Computed values

With PET-OMat-S (machine-learned potential), we obtain for LiScSSe (space group Cc) an elastic Debye temperature θD of 215.3 K.
With PBEsol, we obtain for ZnPtPd2 (space group P4/mmm) a C33 of 251.9 GPa, a C44 of 82.68 GPa, an unscreened plasma energy averaged over polarisation directions of 6.048 eV, a basal-plane Drude plasma energy ħω_p of 5.915 eV, a Drude plasma energy ħω_p along the c axis of 6.305 eV and a direction-averaged ρλ of 6.570 10⁻¹⁶ Ω m².
With r²SCAN, we obtain for MgCdHgTe3 (space group P-4m2) a lowest zone-centre optic mode frequency (negative when imaginary) of 19.43 cm-1, a directionally averaged lattice thermal conductivity κL at 300 K of 1.312 W/m-K, a lattice contribution to the thermal conductivity normal to the c axis at 300 K of 1.515 W/m-K, a lattice contribution to the c-axis thermal conductivity at 300 K of 0.905 W/m-K and an orientation-averaged phonon thermal conductivity at 300 K for isotopically pure material of 1.324 W/m-K.
Calculations on CsRbNa2S2 (space group P4mm) with PBEsol yield an average electronic part of the relative permittivity of 3.841, an orientationally averaged refractive index in the long-wavelength limit of 1.960 and an extraordinary minus ordinary refractive index of 0.008.
With PET-OMAD-S (machine-learned potential), we obtain for hexagonal close-packed Li an atomic volume of 20.3 Å³ per atom. In the lab, it shows a volume of 21.34 Å³/atom (78 K, diffraction).
With r²SCAN, we obtain for rock-salt ScN (-1.5% biaxial strain in the (110) plane) a strain-induced change in total energy of 8.188 meV per atom and an average in-plane stress (tensile positive) of -7.866 GPa.
Calculations on Ga3BP4 (space group R3m) with PBEsol yield a calculated direct band gap of 0.740 eV.
With HSE06, we obtain for Zn2Si2PAs3 (space group C2) a calculated Eg of 1.79 eV.
Calculations on TeSe2 (space group R-3m) (+1.5% uniaxial strain along [1-100], other dimensions held) with r²SCAN+D3(BJ) yield a calculated Eg of 0.16 eV.
Calculations on Be3CdSe2Te2 (space group R3m) with PBEsol yield a low-frequency dielectric constant of 9.3.
Calculations on CdIn2GeSbAs3 (space group Cm) (+0.75% uniaxial strain along [010]) with B3LYP+SOC yield a strain-induced change in total energy of 0.336 meV per atom and an axial stress under uniaxial loading (tensile positive) of 0.475 GPa.
Calculations on GaAsSe4 (space group P-42c) with HSE06+D3 yield a calculated direct band gap of 2.127 eV.
Calculations on Hg2Zn3S3Te2 (space group R3m) with r²SCAN yield an atomic volume of 25.5 Å³ per atom.
With TPSS, we obtain for TiCu3 (space group Pm-3m) an electronic density of states near the Fermi level (within about 0.2 eV) of 1.387 states/eV per atom, an average band velocity magnitude at EF of 2.377 10⁵ m/s, a spin polarisation of the electronic states near the Fermi level of 31.26 % and a largest single-site spin moment (m_max) of 0.677 μ_B.
Calculations on BaRu2C2 (space group I4/mmm) with PET-OMat-S (machine-learned potential) yield an incompressibility of 106 GPa.
Calculations on InAl4PAs4 (space group R3m) (+1.5% uniaxial strain along [0001]) with PBEsol (remark: doubtful) yield an average electronic part of the relative permittivity of 10.13 and an orientationally averaged refractive index in the long-wavelength limit of 3.182.
With LDA, we obtain for Sr2PtCu (space group R3m) a formation energy per atom of -0.46 eV per atom.
Calculations on InAl3As2Sb2 (space group Pm) with HSE06 yield a harmonic average of the effective mass of holes over crystal directions of 0.224 mₑ.
Calculations on Sr2ScSbO6 (space group I4/m) (-0.8% biaxial strain in the (110) plane) with HSE06 yield a calculated direct band gap of 5.760 eV.
Calculations on ZrMoAl6 (space group P4/mmm) with HSE06 yield an electronic density of states near the Fermi level (within about 0.2 eV) of 0.170 states/eV per atom.
With PET-MAD-S 1.6 (machine-learned potential), we obtain for InGa4P2Sb3 (space group R3m) a G_VRH of 32.64 GPa, a Young's modulus E in the Hill approximation of 82.08 GPa, a C11 of 103.4 GPa, a C12 of 34.44 GPa, a C13 of 28.47 GPa and a C33 of 118.1 GPa.
Calculations on Y3BiO7 (space group Cmcm) with SevenNet-0 (machine-learned potential) yield an atomic volume of 14.3 Å³ per atom.
With PBEsol, we obtain for SrIrZn2 (space group R3m) (-4.5% biaxial strain in the (0001) plane, other dimensions held) a calculated Eg of 0.00 eV.
With SevenNet-l3i5 (machine-learned potential), we obtain for MnAs4 (space group P-1) (remark: doubtful) an incompressibility of 81 GPa.
Calculations on Ti2ZnAl (space group P4/mmm) with SevenNet-0 (machine-learned potential) yield a formation energy per atom of -0.39 eV per atom.
With HSE06, we obtain for CdHgZn2Se4 (space group Amm2) a calculated direct band gap of 1.282 eV.
With PBEsol, we obtain for Ta2Fe3Mn (space group R-3m) (remark: doubtful) a calculated Eg of 0.00 eV.
Calculations on TlCu3S2 (space group C2/m) with r²SCAN yield an atomic volume of 18.0 Å³ per atom.
With LDA, we obtain for BaSrCaRuO6 (space group I-4) an electronic density of states near the Fermi level (within about 0.4 eV) of 0.482 states/eV per atom, a spin polarisation of the electronic states near the Fermi level of 36.35 % and a largest single-site spin moment (m_max) of 1.022 μ_B.
Calculations on Sr2Ca4TeSe5 (space group C2) (+2.25% shear strain between [100] and [010]) with PBEsol yield a strain-induced change in total energy of 1.319 meV per atom and a shear stress component of 0.677 GPa.
Calculations on Cu2HgGeTe2SSe (space group Cm) (+1.2% uniaxial strain along [001]) with PET-MAD-S 1.6 (machine-learned potential) yield a lowest zone-centre optic mode frequency (negative when imaginary) of 30.74 cm-1.
With SevenNet-0 (machine-learned potential), we obtain for BaLaZnNbO6 (space group P1) an atomic volume of 13.8 Å³ per atom.